DFT results

We ran SevenNet-l3i5 (machine-learned potential) on KNaNb2O6 (No. 160) and found that its compression modulus is 118 GPa. In the lab, KNaNb2O6 (alloy, Amm2) shows a bulk modulus of 120.3 GPa (98% dense, resonant ultrasound spectroscopy). We ran GGA-PBEsol on NbTaW4 (No. 65) and found that its compression modulus is 278 GPa. When Cd4Br3Cl5 (No. 6) is calculated with rVV10, the compression modulus is 23 GPa. We ran PET-OMat-S (machine-learned potential) on TiIrCuAl6 (No. 99) and found that its compression modulus is 97 GPa. When Hf2Te2SeS7 (No. 1) is calculated with SevenNet-l3i5+D3(BJ) (machine-learned potential), the compression modulus is 35 GPa. We ran GGA-PBEsol on MgZnCd5Te7 (No. 8) and found that its compression modulus is 41 GPa. When HfSi2GeO8 (No. 65) is calculated with GGA-PBEsol, the compression modulus is 253 GPa. When Ag2In2Se3S (No. 5) is calculated with GGA-PBEsol, the compression modulus is 53 GPa. We ran GGA-PBEsol on Ta4Au (No. 69) and found that its compression modulus is 208 GPa. We ran GGA-PBEsol on Nb5Ru (No. 123) and found that its compression modulus is 208 GPa. When CuNiSn (No. 131) is calculated with GGA-PBEsol, the compression modulus is 125 GPa. When Ba2BiSbO5 (No. 4) is calculated with GGA-PBEsol, the compression modulus is 55 GPa. When LaRuIrB2 (No. 119) is calculated with GGA-PBEsol, the compression modulus is 134 GPa. We ran PET-MAD-S 1.6 (machine-learned potential) on Y2Zn2AsSbO2 (No. 99) and found that its compression modulus is 74 GPa. When AuSbS2 (No. 6) is calculated with rev-vdW-DF2, the compression modulus is 20 GPa. When YScPd2 (No. 225) is calculated with HSE06, the compression modulus is 102 GPa. When Cs2GaCl5 (I4mm) is calculated with PET-OMAD-S (machine-learned potential), the compression modulus is 11 GPa. When VRu3 (No. 221) is calculated with MACE-MPA-0 (machine-learned potential), the compression modulus is 262 GPa. When ScTi (No. 51) is calculated with PET-OMAD-S (machine-learned potential), the compression modulus is 67 GPa. When Bi2Sb2SeTe5 (No. 12) is calculated with rVV10, the compression modulus is 34 GPa. We ran GGA-PBEsol on Lu3LiAl2 (No. 123) and found that its compression modulus is 52 GPa. We ran GGA-PBEsol on MoNi2 (No. 15) and found that its compression modulus is 257 GPa. We ran MACE-MPA-0+D3(BJ) (machine-learned potential) on Au2GeO3 (No. 9) and found that its compression modulus is 58 GPa. We ran PET-OMat-S (machine-learned potential) on Y2Au3Si (No. 166) and found that its compression modulus is 98 GPa.